Calculated properties

| crystal | space group | system | functional | remark | result | expt. |
|---|---|---|---|---|---|---|
| InGaB2N4 | P3m1 | - | PBEsol | - | D$_{calc}$ 5.777 g/cm³; average nearest-neighbor distance 1.698 angstrom; cell parameter a 2.945 angstrom; lattice constant c 10.04 angstrom; average nearest-neighbor distance at the 4-coordinate B site 1.713 angstrom | - |
| RuNiAl$_{2}$ | No. 123 | - | PBEsol | - | near-Fermi-level density of states (DOS, window half-width ≈ 0.2 eV) 0.350 states/eV per atom; Fermi velocity averaged over the Fermi surface 5.341 10⁵ m/s | - |
| LaRu3GeSi | P63/mmc | - | r2SCAN | doubtful: it includes the strain energy of another functional's geometry | energy per atom referenced to the P-6c2 atomic arrangement 6.211 meV per atom | - |
| Se$_{5}$O | No. 5 | - | MACE-MPA-0+D3(BJ) (machine-learned potential) | without LO-TO splitting | top zone-centre optical mode 476 1/cm | - |
| 8H-carborundum | - | (0001) plane strained biaxially by +2% | PBEsol | - | average volume per atom 10.7 Å³ per atom | unstrained SiC (8-layer polytype, P63mc): volume 10.34 Å³/atom (diffraction) |
| Ge$_{2}$SiC | No. 156 | external pressure of 1 GPa | rev-vdW-DF2 | - | near-Fermi-level density of states (DOS, window half-width ≈ 0.2 eV) 0.419 states/eV per atom; Fermi velocity averaged over the Fermi surface 6.186 10⁵ m/s | - |
| chernovite-(Y) (yttrium orthoarsenate) | - | +1.6% uniaxial strain parallel to [100] | PBE | - | average volume per atom 13.7 Å³ per atom | unstrained YAsO4 (I41/amd): volume 12.40 Å³/atom (diffraction) |
| BaCu2Se2 | I4/mmm | - | r2SCAN | - | G$_{H}$ 23.16 GPa; VRH Young's modulus 61.74 GPa; elastic modulus C$_{11}$ 117.7 GPa; elastic modulus C$_{12}$ 22.02 GPa; elastic modulus C$_{13}$ 43.74 GPa | - |